## Ca2Co2N3 (C2/m), at 5 GPa
MVS results
net magnetization: 0.64 μ_B/atom

## Co5Cu3 (R-3m), +0.75% biaxial strain in the (0001) plane
DFT (PBEsol) results
net magnetization: 1.05 μ_B/atom

## MnCo2Cu4Pt (Fmm2)
DFT (PBEsol) results
net magnetization: 0.92 μ_B/atom

## TaNbNiAl (F-43m), cell parameters taken from TaMoNiAl
rMS-RPBEl results
net magnetization: 0.00 μ_B/atom

## LaEuAg2Cu2Ge4 (C222)
r2SCAN meta-GGA results
net magnetization: 0.69 μ_B/atom

## iron (Fe) (Fm-3m), +1.5% uniaxial deformation along [111]
PBEsol+SOC results
remark: doubtful
net magnetization: 0.45 μ_B/atom
experimental value: unstrained Fe (Im-3m): saturation moment per atom = 2.216 μB (extrapolated to 0 K)

## Au2CoSn (F-43m)
DFT (PBEsol) results
net magnetization: 0.29 μ_B/atom

## AlB2-type chromium diboride (P6/mmm), (0001) in-plane biaxial strain of +3%, no out-of-plane cell relaxation
r2SCAN meta-GGA results
net magnetization: 0.71 μ_B/atom

## Sr2CuF6 (Cmce)
HSE06 hybrid DFT results
net magnetization: 0.11 μ_B/atom

## Mn2CoPt2Pd3 (Amm2), cell parameters taken from Mn2CoPt2Ni3
r2SCAN meta-GGA results
net magnetization: 1.39 μ_B/atom

## FeIr3 (Pm-3m)
WC results
net magnetization: 0.00 μ_B/atom

## stannite-type Cu2MnGeSe4
DFT-LDA results
net magnetization: 0.61 μ_B/atom

## MgGdPd4In2 (R-3m)
mBEEF results
net magnetization: 0.90 μ_B/atom

## Co7Ni2Cu (P3m1)
r2SCAN meta-GGA results
net magnetization: 1.40 μ_B/atom

## Li14Mn2O9 (P-3), (0001) in-plane biaxial strain of +3%, no out-of-plane cell relaxation
DFT (PBEsol) results
net magnetization: 0.40 μ_B/atom

## ReCl6 (P-31m), +1% biaxial strain in the (0001) plane
DFT-LDA results
net magnetization: 0.00 μ_B/atom

## Mn2PtNi9 (P4/mmm)
v2-sregTM results
net magnetization: 1.09 μ_B/atom

## CeZnCd (P6_3/mmc), cell parameters taken from CeZnIn
HSE06 hybrid DFT results
net magnetization: 0.43 μ_B/atom

## Pb2MnTe4 (R-3m)
r2SCAN meta-GGA results
net magnetization: 0.51 μ_B/atom

## PdNi3 (Imm2), collinear AFM, moments changing sign from one (100) plane to the next
DFT (PBEsol) results
net magnetization: 0.00 μ_B/atom
experimental value: Ni0.75Pd0.25 (alloy, Fm-3m): saturation moment per atom = 0.59 μB

## Na6CrS4 (P6_3mc), collinear AFM, moments changing sign from one (0001) plane to the next
DFT (PBEsol) results
net magnetization: 0.00 μ_B/atom

## CuFeSb (P4/nmm)
r2SCAN meta-GGA results
net magnetization: 0.86 μ_B/atom
experimental value: saturation moment per atom = 0.5667 μB (polycrystal, 2 K, SQUID magnetometry)

## VCuZn2 (P4/mmm)
DFT (PBEsol) results
remark: not the ground state
net magnetization: 0.26 μ_B/atom

## Fe4ZnGa3 (R-3m), -2.4% uniaxial deformation along [1-100]
HSE06 hybrid DFT results
net magnetization: 1.25 μ_B/atom

## Ti3CrCN (Amm2), cell parameters taken from Ti3MoCN
r2SCAN meta-GGA results
net magnetization: 0.15 μ_B/atom

## MoMnFeZn (F-43m), cell parameters taken from MoMnFeAl
DFT (PBEsol) results
net magnetization: 0.22 μ_B/atom

## Y2CoNi4Si3 (P-4m2), -2% uniaxial strain along [100]
SOGGA results
net magnetization: 0.19 μ_B/atom

## Fe3CoPt4 (P4/mmm)
DFT (PBEsol) results
net magnetization: 1.48 μ_B/atom

## inverse Heusler Mn2CoGe (F-43m), +3.6% uniaxial strain along [110]
r2SCAN meta-GGA results
net magnetization: 1.81 μ_B/atom
experimental value: unstrained Mn2CoGe (F-43m): saturation moment per atom = 0.7475 μB (polycrystal, 5 K, SQUID)

## Ca3FeNb2O9 (P-3m1), at 3 GPa
DFT (PBEsol) results
remark: doubtful: the run may have ended in a false, metastable or unconverged electronic or spin state
net magnetization: 0.27 μ_B/atom

## FeCoSi (P6_3/mmc)
LDA (VWN) results
net magnetization: 0.63 μ_B/atom

## Cu2MnSn (Fm-3m), spins up-up-down-down
HSE06 hybrid DFT results
net magnetization: 0.00 μ_B/atom
experimental value: Cu2MnSn (Heusler, Fm-3m): saturation moment per atom = 1.03 μB (0 K)